Simulation summary

Calculations on HfTiSi2 (No. 65) with PBEsol yield a mean atomic volume of 15.7 Å³ per atom. Calculations on copper (Cu) (under biaxial strain of -0.8% in the (001) plane) with PBEsol yield a calculated E_gap of 0.00 eV. When unstrained Cu (Fm-3m) is measured, the band gap is 0 eV (a metal, no gap). With GFN1-xTB (tight binding), we obtain for a sheet of W2MoS4Se2 (+3% biaxial strain in its plane) a calculated E_g^dir of 1.433 eV. Calculations on LuScAl2O6 (No. 123) with PBEsol yield a hole effective mass (harmonic mean over directions) of 0.673 m₀. Calculations on Ga2BC2 (No. 139) with r2SCAN yield a density of electronic states g(E) within roughly 0.2 eV on either side of the Fermi level of 0.146 states/eV per atom. Calculations on TiSSe (No. 156) with PBE+D3(BJ) yield a B_0 of 42 GPa. Calculations on Fe3Co10Pt (No. 156) with PBEsol yield a theoretical density of 10.24 g cm⁻³, a mean nearest-neighbour distance of 2.447 Å, a cell length a of 2.509 Å, a c-axis lattice parameter of 28.34 Å and an average distance from the Pt site to its 12 nearest neighbors of 2.586 Å. With AM05, we obtain for bcc iron (No. 229) a density of electronic states g(E) within roughly 0.2 eV on either side of the Fermi level of 0.932 states/eV per atom, an average electron speed at the Fermi level of 4.097 10⁵ m/s, a spin polarisation in the vicinity of the Fermi level of 46.87 %, a Hill shear modulus of 98.53 GPa, an isotropic Young's modulus in the Voigt–Reuss–Hill (VRH) scheme of 254.7 GPa and an elastic stiffness constant C11 of 301.3 GPa. As measured, it has a shear modulus of 81.6 GPa (293 K), a Young's modulus of 207 GPa (α, bcc, 298 K) and a C11 of 231.4 GPa (α, single crystal). Calculations on CsCl-type rubidium chloride (ε_[110] = +3.6%, uniaxial) with GW (G0W0@LDA) yield a calculated E_gap of 7.68 eV. Measurements on unstrained RbCl (rocksalt, Fm-3m) find a band gap of 8.2 eV (80 K, direct, Γ15(3/2)-Γ1 interband threshold, optical absorption). With PBE, we obtain for Sn2GePb (No. 115) a formation energy per atom of 0.12 eV/atom. With optB88-vdW, we obtain for LiSbSe2 (No. 59) (remark: doubtful: it includes the strain energy of another functional's geometry) a configurational energy (I41/amd ordering taken as zero) of 3.170 meV atom⁻¹. With PET-MAD-S 1.6 (machine-learned potential), we obtain for alpha-PbO2-type titania (ε_[001] = -0.5%, uniaxial) a strain energy of 0.212 meV atom⁻¹ and an axial stress under uniaxial loading (tensile positive) of -1.343 GPa. Calculations on rock-salt silver(I) chloride (No. 225) with PBE+SOC yield a formation energy per atom of -0.51 eV/atom. In the lab, AgCl (Fm-3m) shows a formation enthalpy of -127.15 kJ/mol. Calculations on HfV2TiSi8 (No. 8) (under biaxial strain of -0.5% in the (001) plane) with PBEsol yield a mean atomic volume of 13.8 Å³ per atom. With MACE-MPA-0 (machine-learned potential), we obtain for RhIr3O8 (No. 65) a mean atomic volume of 11.1 Å³ per atom. With r2SCAN+rVV10, we obtain for Hf2N2S (No. 194) an effective mass of electrons of 0.44 m₀. Calculations on InGa2As3 (P3m1) with PBEsol yield a cell length a of 4.104 Å, a c-axis lattice parameter of 10.09 Å, a theoretical density of 5.402 g cm⁻³ and a mean nearest-neighbour distance of 2.479 Å. Calculations on PtIrSi (F-43m) with PBE yield a formation energy per atom of -0.05 eV/atom. With PBE, we obtain for an isolated sheet of cadmium(II) fluoride (CdF2) (ε = +3.2% along the shortest lattice translation, zero transverse strain) an effective mass of electrons of 0.55 m₀. With PET-OMat-S (machine-learned potential), we obtain for Li5Cl4Br (No. 166) a formation energy per atom of -1.90 eV/atom. With GW (G0W0@PBE), we obtain for cubic LAO (No. 221) (under biaxial strain of -2% in the (111) plane) a calculated E_gap of 4.85 eV. In the lab, unstrained LaAlO3 (R-3c) shows a band gap of 5.6 eV (single crystal, optical measurement). Calculations on BaCaSn2O6 (P4/mmm) with MACE-MPA-0 (machine-learned potential) yield an elastic stiffness constant C44 of 69.54 GPa, a Poisson's ratio from the Hill-averaged bulk and shear moduli of 0.262, a longitudinal wave speed c_L in a polycrystal of 6.417 km/s, a transverse acoustic velocity v_T in polycrystalline form of 3.642 km/s and an elastic Debye temperature θ_D of 499.7 K. With LDA, we obtain for titanium nickel tin (TiNiSn) (No. 38) a net magnetic moment μ of 0.07 μB per atom. With PBE, we obtain for MnCoPd3Ni3 (P-4m2) a theoretical density of 9.669 g cm⁻³, a mean nearest-neighbour distance of 2.574 Å, a cell length a of 3.728 Å, a c-axis lattice parameter of 7.526 Å and an average distance from the Pd site to its 12 nearest neighbors of 2.666 Å.